DFT results

| compound | space group | case | functional | remark | result | experimental value |
|---|---|---|---|---|---|---|
| (110)-oriented intermetallic FeCo5 surface | P4/mmm | t_film = 3.5 Å | HSE06 | doubtful: the cells may be in different spin or electronic states, so their differences needn't come from the stated change | work function 4.05 eV | - |
| Cd2HgZn5S8 | P1 | - | HSE06 | - | computed widest gap near the Fermi level 2.406 eV; computed gap between filled and empty levels 2.406 eV | - |
| (001)-oriented intermetallic Rh5Ni4 surface | I4/mmm | t_film = 7.3 Å | r²SCAN | doubtful | surface energy 2.46 J/m² | - |
| LaScPd2 | P4/mmm | (110) surface, 7.2 Å film | LDA | - | density of states within about 0.2 eV of the Fermi level 0.781 states/eV per atom | - |
| NiAs-type VS | P63/mmc | - | PBEsol | - | volume 12.9 Å³ per atom | volume = 14.21 Å³/atom (diffraction) |
| WMo3S4Te4 | Pmm2 | - | DD-PBE0 | - | computed widest gap near the Fermi level 0.994 eV; computed gap between filled and empty levels 0.994 eV | - |
| HfTiGe | P4/nmm | neutral Ti-on-Ge antisite, 24-atom cell | HISS | - | density of states within about 0.4 eV of the Fermi level 0.573 states/eV per atom | - |
| (10-10)-oriented intermetallic KPbBi surface | P6_3mc | t_film = 12.1 Å | r²SCAN | - | mean distance to the nearest neighbour 3.223 Å; distance between the film's outermost nuclei 11.41 Å; shortest distance between two atoms 2.994 Å | - |